{"formula": "Ca₂IrO₄", "sg": "I4/mmm", "xc": "SevenNet-l3i5 (machine-learned potential)", "formation energy [eV atom⁻¹]": -1.90}
{"formula": "CoAl₆Ge₂", "sg": "P-62m", "case": "P-62m ordering, 50% unlike pairs", "xc": "PBEsol", "calculated VBM–CBM gap [eV]": 0.00}
{"formula": "Pd7Cu", "sg": "Fm-3m", "xc": "EAM (force field)", "Hill-averaged shear modulus GH [GPa]": 50.76, "isotropic Young's modulus in the Voigt–Reuss–Hill (VRH) scheme [GPa]": 139.7, "stiffness matrix element C11 [GPa]": 226.4, "stiffness matrix element C12 [GPa]": 169.5, "stiffness matrix element C44 [GPa]": 74.75, "Poisson's ratio (Voigt–Reuss–Hill average)": 0.376}
{"formula": "Ge₃Se₂S", "sg": "Amm2", "xc": "r2SCAN+rVV10", "longest Se–X distance (X = first-shell neighbor) [Å]": 2.756}
{"formula": "SnAu₂Cl₈", "sg": "P-1", "xc": "r2SCAN+D3(BJ)", "mass per unit volume [g/cm3]": 4.767, "mean NN distance [Å]": 2.338, "lattice parameter a [Å]": 5.527, "b [Å]": 7.316, "c [Å]": 7.486, "avg. 1NN shell distance (Cl site) [Å]": 2.419}
{"formula": "β-MoB2", "sg": "R-3m", "xc": "PBEsol", "DOS within ~0.2 eV of EF [states/eV per atom]": 0.308}
{"formula": "PtAuSn6", "sg": "R-3", "xc": "r2SCAN", "DOS within ~0.2 eV of EF [states/eV per atom]": 0.397}
{"formula": "Cr2Ni2AgAu3", "sg": "Fmmm", "xc": "r2SCAN", "formation energy [eV atom⁻¹]": 0.08}
{"formula": "C₈H₇NS₂", "sg": "P2₁", "xc": "HISS", "remark": "doubtful", "harmonic average of the effective mass of holes over crystal directions [m_e]": 1.987}
{"formula": "TaNb2W4Ti", "sg": "R-3m", "xc": "MACE-MPA-0 (machine-learned potential)", "lowest optical-branch frequency at the BZ center (negative for an imaginary mode) [cm^-1]": 111.0}
{"formula": "Y₂Sb", "sg": "P4/nmm", "xc": "PBEsol", "calculated VBM–CBM gap [eV]": 0.00}
{"formula": "Zr₂Nb₂CN", "sg": "P3m1", "xc": "r2SCAN", "volume per atom [Å³/atom]": 15.2}
{"formula": "TiCr₂Co₉", "sg": "P4/mmm", "xc": "MACE-MPA-0 (machine-learned potential)", "lowest optical-branch frequency at the BZ center (negative for an imaginary mode) [cm^-1]": 112.0}
{"formula": "CdZn₂SeTe₂", "sg": "P3m1", "xc": "PET-OMAD-S (machine-learned potential)", "stiffness matrix element C44 [GPa]": 17.99, "Poisson's ratio (Voigt–Reuss–Hill average)": 0.320, "polycrystalline P-wave velocity [km s⁻¹]": 3.595, "transverse elastic wave velocity in the polycrystal [km s⁻¹]": 1.850, "Debye temperature (elastic) [K]": 202.9}
{"formula": "ordered Pb₂CdTe₀.₅S₀.₅Se₂", "sg": "C2", "case": "biaxially strained by +0.8% in the (100) plane", "xc": "HSE06", "volume per atom [Å³/atom]": 28.0}
{"formula": "MgAg₂SiSe₄", "sg": "I-42m", "xc": "PET-OMat-S (machine-learned potential)", "Hill-averaged shear modulus GH [GPa]": 14.78, "isotropic Young's modulus in the Voigt–Reuss–Hill (VRH) scheme [GPa]": 40.19, "stiffness matrix element C11 [GPa]": 59.91, "stiffness matrix element C12 [GPa]": 42.13, "stiffness matrix element C13 [GPa]": 40.78, "stiffness matrix element C33 [GPa]": 62.46}
{"formula": "Nb5Zn", "sg": "P4/mmm", "xc": "PBEsol", "mass per unit volume [g/cm3]": 8.590, "mean NN distance [Å]": 2.716, "lattice parameter a [Å]": 2.716, "c [Å]": 13.89, "⟨d⟩ from the Nb site to its 12 NNs [Å]": 2.933}
{"formula": "InTe₂", "sg": "C2/m", "xc": "WC", "formation energy [eV atom⁻¹]": -0.19}
{"formula": "Ba₂AlBiO₆", "sg": "Fm-3m", "xc": "SCAN0", "calculated VBM–CBM gap [eV]": 2.37}
{"formula": "C14H6Br2O2", "sg": "P-1", "case": "at 4 GPa", "xc": "rVV10", "volume per atom [Å³/atom]": 9.9, "lab value": "C14H6Br2O2 (P-1) at ambient pressure: volume = 11.91 Å³/atom (100 K, diffraction)"}
{"formula": "Au₃Ni₄In₂", "sg": "C2/m", "case": "biaxially strained by -1% in the (001) plane", "xc": "r2SCAN+SOC", "DOS within ~0.2 eV of EF [states/eV per atom]": 0.459}
{"formula": "C10H6N2O4", "sg": "P-1", "xc": "r2SCAN+D4", "volume per atom [Å³/atom]": 10.0, "lab value": "volume = 10.78 Å³/atom (diffraction)"}
{"formula": "MoPt₃", "sg": "Pm-3m", "case": "biaxially strained by +1.5% in the (001) plane", "xc": "MEAM (force field)", "volume per atom [Å³/atom]": 14.9}
{"formula": "La₃In₄Ge₂", "sg": "C2/m", "xc": "HSE06", "Debye temperature (elastic) [K]": 259.8}